First-principles data

DFT-r2SCAN run on Li2NiHfO4 (space group I-4m2) finished: V/N = 9.4 Å³/atom
DFT-r2SCAN run on tetragonal HoMn₂Si₂ (space group I4/mmm, No. 139) finished: V/N = 15.6 Å³/atom [lab value: volume = 15.93 Å³/atom (diffraction)]
DFT-PBE run on rhombohedral Sr₂AsH (space group R-3m, No. 166) finished: V/N = 28.0 Å³/atom
r2SCAN+U run on monoclinic Ni₃O₂(BO₃) (space group P2/m, No. 10) finished: V/N = 9.1 Å³/atom
r2SCAN+rVV10 run on CsK2BP2 (space group I4/mmm) finished: V/N = 33.5 Å³/atom
DFT-r2SCAN run on Ti4C2N (space group C2/m) finished: V/N = 11.3 Å³/atom
r2SCAN+U run on rhombohedral Cd₂CoFeO₆ (space group R-3, No. 148) finished: V/N = 10.4 Å³/atom
DFT-PBE run on hexagonal ZrNi₂Al₃ (space group P6/mmm, No. 191) finished: V/N = 14.9 Å³/atom
r2SCAN+D4 run on monoclinic (NS₂F₂)(AsF₆) (space group P2₁/m, No. 11) finished: V/N = 15.2 Å³/atom
DFT-r2SCAN run on Hf2OsIr (space group Fm-3m), no spin finished: V/N = 17.2 Å³/atom
DFT-PBE run on hexagonal LaMgTl (space group P6₃mc, No. 186) finished: V/N = 29.1 Å³/atom [lab value: LaMgTl (P-62m): volume = 28.07 Å³/atom (diffraction)]
r2SCAN+U run on rhombohedral Na₂Mn₃F₁₂ (space group R-3, No. 148) finished: V/N = 12.5 Å³/atom
r2SCAN+rVV10 run on monoclinic Na₂RuTaO₆ (space group P2₁/c, No. 14) finished: V/N = 11.1 Å³/atom
DFT-r2SCAN run on LaZr2Zn9 (space group R-3m) finished: V/N = 17.1 Å³/atom
DFT-r2SCAN run on cubic TaRe₃ (space group Fm-3m, No. 225) finished: V/N = 15.5 Å³/atom
DFT-r2SCAN run on RbBF4 (space group I-4) finished: V/N = 14.8 Å³/atom [lab value: RbBF4 (Pnma): volume = 15.61 Å³/atom (diffraction)]
DFT-r2SCAN run on NaZnF3 (space group Im-3) finished: V/N = 11.9 Å³/atom [lab value: NaZnF3 (Pnma): volume = 11.72 Å³/atom (293 K, diffraction)]
DFT-PBE run on YInF6 (space group Imma) finished: V/N = 24.2 Å³/atom
DFT-r2SCAN run on hexagonal TiTaSi₄ (space group P6₂22, No. 180) finished: V/N = 14.2 Å³/atom
DFT-r2SCAN run on orthorhombic EuTaWB₆ (space group Imm2, No. 44) finished: V/N = 10.8 Å³/atom
DFT-PBE run on Cu2B2S3 (space group C2/m) finished: V/N = 14.5 Å³/atom
DFT-r2SCAN run on monoclinic RbLiFe₂O₄ (space group P2₁, No. 4) finished: V/N = 15.2 Å³/atom
DFT-r2SCAN run on YbMg2B6 (space group P6/mmm) finished: V/N = 10.2 Å³/atom
DFT-r2SCAN run on NbSeIBr2 (space group P2/c) finished: V/N = 32.8 Å³/atom
r2SCAN+D3 run on triclinic RbHfZr₂I₆ (space group P-1, No. 2), no spin finished: V/N = 35.0 Å³/atom
r2SCAN+rVV10 run on tetragonal CsK₂BeCl₅ (space group I4/mcm, No. 140) finished: V/N = 27.0 Å³/atom
DFT-HSE06 run on tetragonal ThTiO₄ (space group I4₁/amd, No. 141) finished: V/N = 14.8 Å³/atom
DFT-r2SCAN run on orthorhombic AlAsO₄ (space group C222₁, No. 20) finished: V/N = 15.2 Å³/atom [lab value: AlAsO4 (P3121): volume = 13.68 Å³/atom (diffraction)]
DFT-r2SCAN run on Ni3SnP6 (space group C2/c) finished: V/N = 16.9 Å³/atom
r2SCAN+rVV10 run on trigonal BiPoCl (space group P3m1, No. 156) finished: V/N = 33.6 Å³/atom
DFT-PBE run on BaAu2 (space group Pnma) finished: V/N = 30.2 Å³/atom [lab value: BaAu2 (P6/mmm): volume = 27.44 Å³/atom (diffraction)]
r2SCAN+rVV10 run on tetragonal Ca₂Cr₂Ge₂C (space group I4/mmm, No. 139) finished: V/N = 17.6 Å³/atom